Q: What does LAK give for substitutional N on the O site (site 2 of 3) in KLaTi$_2$O$_6$ (space group P4/mmm) (with 16.7% nitrogen)?
A: The computed largest eigenvalue gap in the neighborhood of the Fermi level is 1.003 eV and the computed highest occupied to lowest unoccupied eigenvalue gap is 0.000 eV.

Q: What does r2SCAN+rVV10 give for Sr$_2$SnO$_4$ (strontium orthostannate) (space group Cmce)?
A: The computed largest eigenvalue gap in the neighborhood of the Fermi level is 3.614 eV and the computed highest occupied to lowest unoccupied eigenvalue gap is 3.614 eV.
In the lab, it shows an optical gap of 4.6 eV (roughly, at an unstated temperature, by optical absorption).